Simulation summary

r2SCAN run on Y3Rh [Pnma], no spin finished: volume = 27.2 Å³ per atom
r2SCAN run on orthorhombic RuY2 [Pnma], no spin finished: volume = 24.1 Å³ per atom
r2SCAN run on tetragonal ZnCdTe2 [I-42d] finished: volume = 31.7 Å³ per atom
r²SCANh run on monoclinic Y2C3N6 [C2/m] finished: volume = 12.7 Å³ per atom
r2SCAN run on hexagonal SnRhLa [P-62m] finished: volume = 23.0 Å³ per atom
HSE06 run on orthorhombic Ti8Pb7SiO32 [Fmm2] finished: volume = 11.6 Å³ per atom
PBEsol run on YRh2Ge2 [I4/mmm] finished: volume = 17.1 Å³ per atom; vs lab value: volume 17.18 Å³/atom (diffraction)
r2SCAN run on Ta4C3 [R3m] finished: volume = 12.3 Å³ per atom
r²SCANh run on triclinic Mo6NaSe8 [P1] finished: volume = 21.4 Å³ per atom; vs lab value: Mo6NaSe8 (R-3): volume 20.66 Å³/atom (300 K, diffraction)
r²SCAN+rVV10 run on orthorhombic ScBiS3 [Pnma] finished: volume = 23.2 Å³ per atom
r²SCAN+rVV10 run on rhombohedral CaCs4Cl6 [R-3c] finished: volume = 36.0 Å³ per atom
r²SCAN+rVV10 run on LaCuTeSe [P21/c] finished: volume = 24.7 Å³ per atom
r²SCAN+rVV10 run on CdInSbTe [Pmm2] finished: volume = 34.9 Å³ per atom
r2SCAN run on hexagonal OsFe3Sc2 [P63/mmc] finished: volume = 15.1 Å³ per atom
r²SCAN+rVV10 run on tetragonal Ag3Zr2 [P4/nmm] finished: volume = 19.1 Å³ per atom
r2SCAN run on monoclinic PtV23Sc4Ge24 [C2] finished: volume = 15.2 Å³ per atom